Computed values

Q: What does HSE06@PBE give for ordered Ga0.75Al0.25As0.75P0.25 [Amm2]?
A: The computed smallest direct gap is 1.716 eV.

Q: What does PBEsol+D3(BJ) give for wurtzite AlN [P63mc] (-1.6% biaxial strain in the (0001) plane)?
A: The computed smallest direct gap is 4.540 eV.
Measurements on unstrained AlN (2H, P63mc) find a band gap of 6.2 eV (300 K).

Q: What does GLLB-SC give for a sheet of GeBi2Te4 (-0.8% uniaxial strain in its plane, at right angles to a shortest lattice vector)?
A: The computed smallest direct gap is 1.875 eV.

Task: estimate the HSE06 result for LiBiTi2O6 [R3] (+1% (0001) biaxial strain).
Answer: computed smallest direct gap 4.152 eV

Q: What does PBEsol give for an isolated sheet of CdI2?
A: The computed smallest direct gap is 2.657 eV.

Task: estimate the HSE06@PBE result for ordered W0.5Mo0.5Se0.5Te1.5 [P3m1] (+1% (0001) biaxial strain) (remark: doubtful: the step to a band edge, which was taken from another method's bands, may not hold here).
Answer: computed smallest direct gap 1.177 eV

Task: estimate the LDA result for PbSnO3 [Amm2].
Answer: computed smallest direct gap 1.695 eV
When PbSnO3 (Fd-3m) is measured, the band gap is 2.8 eV (powder, UV-vis diffuse reflectance).

Task: estimate the SCAN result for GaAl2AsSb2 [Pm] (+1.5% shear strain between [010] and [100]).
Answer: computed smallest direct gap 0.582 eV

Q: What does HSE06@PBE give for B2NP [Cmm2] (pressurized to 1.5 GPa)?
A: The computed smallest direct gap is 1.646 eV.

Q: What does PBEsol give for an isolated sheet of SnBi2Te4 (with the lattice vectors of GeBi2Te4)?
A: The computed smallest direct gap is 0.968 eV.

Q: What does HSE06@PBE give for an isolated sheet of MoTe4Br (+2% in-plane uniaxial strain perpendicular to the shortest lattice vector, other dimensions fixed)?
A: The computed smallest direct gap is 1.650 eV.

Task: estimate the revPBE result for B4AsSb3 [P-4m2].
Answer: computed smallest direct gap 0.700 eV